orthorhombic ScAuSrTe$_3$ (Cmcm, #63), 197Au Mössbauer spectroscopy
functional: r²SCAN+rVV10
quadrupole splitting (Au): 0.74 mm/s
field gradient Vzz (Au): 6.64 ×10²¹ V/m²
field gradient's asymmetry (Au): 0.54

α-germanium telluride (R3m, #160)
functional: LAK, Reuss's bound, as under hydrostatic pressure
bulk modulus: 16 GPa
experimental value: bulk modulus 38.7 GPa (rhombohedral, ceramic, 300 K, derived from ultrasonic sound velocities)